First-principles data

With r2SCAN+U+rVV10, we obtain for nickel manganese iodide (NiMn2I6) [C2/m] a cell volume per atom of 33 Å³/atom. Calculations on V2W3Mo3 intermetallic [Immm] with r2SCAN yield a cell volume per atom of 15 Å³/atom. With r2SCAN, we obtain for La4CoSn8 intermetallic [Pmm2] a cell volume per atom of 28 Å³/atom. With r2SCAN+U, we obtain for Ti3O(PO4)3 [P21/m] a cell volume per atom of 13 Å³/atom. Calculations on barium copper chromium sulfide (BaCu2CrS4) [I222] with r2SCAN yield a cell volume per atom of 23 Å³/atom. Calculations on chromium platinum nitride (Cr2PtN) [Pmmn] with r2SCAN yield a cell volume per atom of 12 Å³/atom. Calculations on hafnium zirconium silicide (Hf2Zr3Si4) [P21/c] with r2SCAN yield a cell volume per atom of 18 Å³/atom. With r2SCAN+rVV10, we obtain for CuC4ONH7Cl [C2/m] a cell volume per atom of 10 Å³/atom. Measurements on CuC4ONH7Cl (C2/m) find a volume of 10.60 Å³/atom (100 K, diffraction). Calculations on Cs4CdGe2O7 [P-1] with r2SCAN yield a cell volume per atom of 23 Å³/atom. Calculations on Ba6Co7F26 [Cm] with r2SCAN+U yield a cell volume per atom of 14 Å³/atom. With r2SCAN, we obtain for CuGa2GeO6 [P1] a cell volume per atom of 10 Å³/atom. With r2SCAN, we obtain for lithium barium calcium arsenide (Li2BaCaAs2) [P-3m1] a cell volume per atom of 24 Å³/atom.